DFT results

LaRu$_{2}$Si$_{2}$N (space group I4/mmm, #139), uniaxial strain ∥ [110]: +1.5% / optB88-vdW / volume: 16 Å³ per atom
MgV$_{2}$O$_{5}$ (space group Cmcm, #63) / DFT (r2SCAN) / lattice constant a: 3.665 Å / lattice constant b: 10.01 Å / lattice constant c: 11.00 Å / density: 3.394 g/cm³ / mean distance to the nearest neighbour: 1.799 Å; vs expt.: a = 3.692 Å (X-ray diffraction, on the paper's own axes)